DFT results

According to SevenNet-l3i5+D3(BJ) (machine-learned potential), Hf2Sn2Se3S5 (Cm) has a volume per atom of 23.4 Å^3/atom.
According to revPBE, trigonal MgZn2Se3 (P3m1, no. 156) has a hole effective mass (harmonic mean over directions) of 0.370 m_e.
At the PBEsol level, CsRbTeI6 (F-43m) (+1.5% uniaxial strain along [001]) shows an effective mass of electrons of 0.24 m_e.
According to GW (G₀W₀@PBE), wurtzite MgSe (P6_3mc, no. 186) has a calculated energy gap of 4.14 eV. Experiment gives MgSe (zinc blende, F-43m) a band gap of 4.05 eV (300 K).
At the r²SCAN level, Mg2CdZnSe4 (P4/mmm) shows a mass density of 5.399 g/cc, an average nearest-neighbor distance of 2.751 Å, a lattice constant a of 5.502 Å, a lattice parameter c of 5.510 Å and a mean distance d_avg of the 6 nearest atoms from the Se site of 2.752 Å.
At the PBE+U level, monoclinic Ta3V4ReO20 (Pm, no. 6) shows a formation energy of -2.70 eV atom⁻¹.
At the PET-MAD-S 1.6 (machine-learned potential) level, trigonal In2GaSbAs2 (P3m1, no. 156) shows a formation energy of -0.31 eV atom⁻¹.
At the HSE06@PBE level, hexagonal BN (-1% uniaxial strain along [1-100]) shows a calculated lowest direct band-gap energy E_dir of 4.878 eV. Experimentally, BN (hexagonal (h-BN), P63/mmc) has a smallest direct gap of 6.45 eV (film, doped, 300 K, photocurrent excitation spectroscopy).
At the PBE level, orthorhombic TiGeO4 (Pmn2_1, no. 31) shows a hole effective mass (harmonic mean over directions) of 1.764 m_e.
According to PBE, tetragonal Ca2TiNbO6 (P4/mmm, no. 123) has a volume per atom of 12.4 Å^3/atom.
According to PBEsol, ReMoO6 (P4/mmm) (at 7.5 GPa) has a N(E) within ~0.2 eV of E_F of 0.154 states/eV per atom.
According to PBE+D3(BJ), W3TiSSe7 (P3m1) has a formation energy of -0.70 eV atom⁻¹.
According to SevenNet-l3i5 (machine-learned potential), monoclinic Ga5AlN6 (Cm, no. 8) (+1.6% biaxial strain in the (010) plane) has a strain energy per atom of 6.724 meV per atom and an avg. in-plane stress (+ = tension) of 5.795 GPa.
At the PBEsol level, Pb2Zr7O16 (R-3) shows a volume per atom of 12.7 Å^3/atom.
At the PBEsol level, CoPd3Ge2Si2 (Pm) shows a mean distance d_avg of the 10 nearest atoms from the Pd site of 2.666 Å.
At the PBE level, monoclinic LaBO3 shows a lattice constant a of 4.189 Å, a unit-cell parameter b of 5.129 Å, a lattice parameter c of 6.428 Å, a mass density of 5.009 g/cc, an average nearest-neighbor distance of 1.587 Å and a conventional unit cell angle β of 108.4 degrees. Measurements on it find a = 6.348, b = 5.084, c = 4.186 Å (diffraction, on the paper's own axes) and a density of 5.06 g/cm³ (high-temperature monoclinic, directly measured density).